First-principles data

formula	space group	case	functional	calculated minimum direct energy gap [eV]	measured
Sn₄TeS₇	P3m1	+3% biaxial strain in the (0001) plane	evGW0@r²SCAN	1.860	-
Sr₂LaNbO₆	C2/m	on the lattice of Ba2LaNbO6	hybrid DFT (HSE06)	4.685	-
open-framework silicon (Si24)	Cmcm	+2.25% shear strain between [010] and [100]	AM05	0.473	unstrained Si (Cmcm): smallest direct gap 1.39 eV (powder, optical absorption edge)
C₇H₁₆F₃NO₃S	P1̄	at 1 GPa	HSE06+D3	8.192	-